Computed values

formula; space group; case; theory; remark; result; lab value
Pd5AlSi; P4/mmm, tetragonal; (100) surface, outermost layer Pd3Si, subsurface Pd2Al and, on the other side, outermost layer Pd2Al, subsurface Pd3Si; r2SCAN; -; "surface energy averaged over both terminations 1.63 J/m2; mean tensile surface stress τ (in-plane average) 1.7 N/m"; -
CoPSe; Pbca, orthorhombic; (001) surface, outermost layer Se, subsurface Co; r2SCAN; -; surface energy γ 0.7 J/m2; -
BaLa2Te4; Pnma; neutral Ba vacancy, Ba-rich; r2SCAN+rVV10; -; "formation energy of the unrelaxed defect 6.33 eV; change in total magnetic moment 0.0 μ_B"; -
NaLa2IrO6; P21/c; (010) surface, ending in O over O and La; r2SCAN; -; sphere-integrated magnetisation of the outermost iridium atoms 0.75 μ_B; -
C4H6CuN8; P21/c; -; r2SCAN+rVV10; -; "exfoliation energy 16.6 meV/Å^2; exfoliation energy per atom 28 meV/atom; ionization potential (IP) of the isolated layer 5.80 eV; electron affinity of an isolated layer 3.85 eV"; -
Ti4O; Pmmm, orthorhombic; (100) surface, outermost layer Ti6O, subsurface Ti6O2; r2SCAN; -; WF 4.2 eV; -
Sn3TeS8; R-3m, rhombohedral; -; HSE06; -; calculated monolayer energy gap 1.39 eV; -
HgInAsSe; R3m, rhombohedral; tin incorporated on the indium sublattice (Sn_In); HSE06; -; "charge-state transition level (+/0) referenced to the VBM 0.20 eV; donor ionization energy (+/0) 0.00 eV"; -
CePdIn4; Cmcm, orthorhombic; (001) surface, outermost layer half a plane of In, subsurface In and CePdIn; r2SCAN; -; sphere-integrated magnetisation of the outermost cerium atoms 1.09 μ_B; -
Ta5B6; Cmmm, orthorhombic; -; r2SCAN; -; cell volume per atom 11 Å^3/atom; volume 10.61 Å³/atom (diffraction)
YAsP4; P21/m, monoclinic; (010) surface, outermost layer half a plane of YAs, subsurface P; r2SCAN; -; surface energy γ 0.9 J/m2; -
Mg2CdO3; P-3m1; interstitial Mg; DD-RSH-CAM; further charges may be stable; "charge-state transition level (2+/+) referenced to the VBM 3.25 eV; charge-state transition level (2+/+) under the CBM 1.75 eV; charge-state transition level (+/0) referenced to the VBM 4.22 eV; donor ionization energy (+/0) 0.77 eV"; -